{"formula": "ordered CdS0.5Se0.5", "sg": "P3m1", "case": "(11-20) biaxial strain, ε = +3%", "xc": "PBEsol", "remark": "without LO-TO splitting", "highest zone-center phonon [cm⁻¹]": 249}
{"formula": "NiTiSi4", "sg": "F222", "xc": "SevenNet-l3i5 (machine-learned potential)", "remark": "doubtful: it relaxed to a cell whose proportions differ from the given one's by over 8%; without LO-TO splitting", "highest zone-center phonon [cm⁻¹]": 459}
{"formula": "anatase (titania)", "xc": "PBE", "remark": "without LO-TO splitting", "highest zone-center phonon [cm⁻¹]": 600, "observed": "highest zone-centre phonon 639 cm⁻¹ (anatase, powder, Raman)"}
{"formula": "Pb2CGe", "sg": "R3m", "xc": "SevenNet-l3i5 (machine-learned potential)", "remark": "without LO-TO splitting", "highest zone-center phonon [cm⁻¹]": 631}